Computed values

Calculations on Ag4Sb2O5 in Pnna with DD-r2SCANH with spin-orbit coupling yield a calculated band gap of 3.20 eV. Calculations on N2 Si1 Sr1 in P2$_{1}$/c, no. 14 with HSE06 yield a calculated band gap of 4.08 eV. Experimentally, it has an optical gap of 4.2 eV (roughly, at an unstated temperature). Calculations on CsBaPS4 in Pnma with HSE06 yield a calculated band gap of 3.47 eV. With HSE06, we obtain for K$_{2}$LiAlH$_{6}$ (potassium lithium aluminum hydride) in R$\bar{3}$m, no. 166 a calculated band gap of 3.70 eV. Calculations on Cu1 P1 S1 in Pbcn, no. 60 with HSE06 yield a calculated band gap of 1.59 eV. With G0W0 with spin-orbit coupling, we obtain for alpha-GaPO4 in P3121 a calculated band gap of 8.30 eV. In the lab, GaPO4 (P3121) shows a band gap of 7.1 eV. With r2SCAN, we obtain for wurtzite-derived Zn$_{3}$MoN$_{4}$ a calculated band gap of 2.46 eV. With r2SCAN+rVV10, we obtain for Pt$_{5}$SnSi (platinum tin silicide) in P4/mmm, no. 123 a calculated band gap of 0.00 eV. Calculations on Tl$_{2}$MoF$_{5}$ (thallium molybdenum fluoride) in Pnma, no. 62 with r2SCAN+U yield a calculated band gap of 3.24 eV. Calculations on MgMnTe2 in I-42d with r2SCAN yield a calculated band gap of 2.52 eV. Calculations on sulvanite (Cu$_{3}$VS$_{4}$) with HSE06 yield a calculated band gap of 2.03 eV. Measurements on it find a band gap of 1.55 eV (powder, optical spectroscopy). Calculations on B2 Ba1 O6 Zr1 in R$\bar{3}$c, no. 167 with HSE06 yield a calculated band gap of 6.15 eV.